DFT results

HSE06 gives PtRaBr$_{6}$ (No. 166) (remark: without LO-TO splitting) a highest phonon wavenumber at q = 0 (without LO–TO splitting) of 225 cm^-1.
PET-MAD-S 1.6 (machine-learned potential) predicts that ScHf2N (Cmmm) has a mean atomic volume of 17.7 Å³/atom.
In the lab, LaBr3 (P63/m) shows a volume of 30.98 Å³/atom (diffraction). rev-vdW-DF2 predicts that lanthanum bromide (No. 63) has a mean atomic volume of 30.9 Å³/atom.
As measured, ZrGeTe (P4/nmm) has a band gap of 0 eV (tetragonal ZrSiS-type (PbFCl-type), metallic, no gap). HSE06 predicts that ZrGeTe (No. 129) has a calculated electronic band gap of 0.00 eV.
SevenNet-l3i5 (machine-learned potential) predicts that CuPdRbCsCl$_{6}$ (No. 119) has a highest phonon frequency at q = 0 for the cell used in the calculation of 362.4 cm^-1.
SevenNet-l3i5 (machine-learned potential) gives Y2HfNiCu2Al3 (Amm2) a mean atomic volume of 17.8 Å³/atom.
r2SCAN+D3(BJ) predicts that SrBaH$_{3}$Br (No. 12) has a formation enthalpy of -1.22 eV atom⁻¹.
MACE-MPA-0 (machine-learned potential) gives In$_{2}$ScYN$_{4}$ (No. 166) (uniaxial ε_[0001] = +1.6%, ε$_{⊥}$ = 0) a strain energy of 2.209 meV per atom and a uniaxial normal stress (compression negative) of 3.441 GPa.